- alpha-Ga2O3: PBEsol conduction-band effective mass 0.21 mₑ [measured: Ga2O3 (alpha (corundum, rhombohedral), R-3c): electron mass = 0.316 m_e (film, along c, infrared ellipsometry)]
- In2AlGaO6 [R3]: PBE conduction-band effective mass 0.21 mₑ
- 2H beta-GaSe, 2D form, 2 ML: PBE+D3(BJ) conduction-band effective mass 0.14 mₑ
- Hf2SnS3O3, sheet: PBEsol conduction-band effective mass 1.14 mₑ